First-principles data

compound	symmetry	case	observed	functional	volume [Å³/atom]
SrGeN$_2$	I$\bar{4}$2d	-	-	PBE	14.7
SmRbTe$_2$	R$\bar{3}$m	-	-	r2SCAN+rVV10	38.2
V3Fe	Pm-3n	-	-	r2SCAN	12.4
Ba$_2$OI$_2$	Ibam	-	-	r2SCAN	36.5
KAsTeO$_6$	Imma	-	-	r2SCAN+rVV10	12.8
Pd$_2$KAs	R$\bar{3}$m	-	-	r2SCAN	26.2
PdLu	Pnma	nonmagnetic calculation	PdLu (Pm-3m): volume 19.91 Å³/atom (diffraction)	r2SCAN	20.8
MnS2	P-4m2	-	MnS2 (Pa-3): volume 18.76 Å³/atom (diffraction)	PBE	24.1